DFT results

GaAl3Sb3As [R3m] by DFT-PBEsol → ΔHf -0.17 eV per atom
Ge5SSe2Te2 [R3m] by optB88-vdW → computed direct band gap 0.695 eV
Pd3TeS3Se2 [P3m1] by rVV10 → computed E_gap 0.00 eV
ZnY2O4 [Cmcm] by RS-DDH → computed direct band gap 5.068 eV
ordered Ga0.5Al0.5N [P3m1] by DFT-r2SCAN → ΔE relative to R3m -11.65 meV per atom
magnesium metagermanate (MgGeO3) [Pmma] by rev-vdW-DF2 → compression modulus 67 GPa [measured: MgGeO3 (R-3): bulk modulus 180 GPa (single crystal, high-pressure single-crystal X-ray diffraction)]
SrScPt2Ga4 [Amm2] by PET-OMat-S (machine-learned potential) → ΔHf -0.73 eV per atom
TiRu2 [Fd-3m] by DFT-PBEsol → ν_VRH 0.366, isotropic aggregate VP 6.089 km s⁻¹, polycrystalline transverse sound velocity 2.801 km s⁻¹, elastic Debye temperature θD 382.1 K
Pb2HgSTe2 [P-3m1] by PET-OMat-S (machine-learned potential) → ΔHf -0.28 eV per atom
ZnGe3O4 [Pmm2] by DFT-HSE06 → effective mass of electrons 0.58 m_0
NaLuTe2 [R-3m] by DFT-r2SCAN → D_calc 6.138 g cm⁻³, avg. NN distance rNN 3.086 Å, unit-cell parameter a 4.347 Å, lattice parameter c 22.48 Å, mean Te–neighbor distance (6 nearest neighbors) 3.134 Å
TiHfNbC3 [Imm2] by PET-OMAD-S (machine-learned potential) → ΔHf -0.88 eV per atom
Re3S3Se2Te [Cm] by r²SCAN+D3(BJ) → N(E) within ~0.4 eV of EF 0.343 states/eV per atom, max. Γ phonon freq. (computed cell) 408.4 cm^-1
ZrHf2Ru3 [P4/mmm] by AM05 → volume 16.6 Å^3/atom
Ba6ZrSe8 [Fm-3m] by DFT-r2SCAN → effective mass of electrons 0.66 m_0
Ni8Ga [I4/mmm] by DFT-r2SCAN → net magnetization 0.47 μB/atom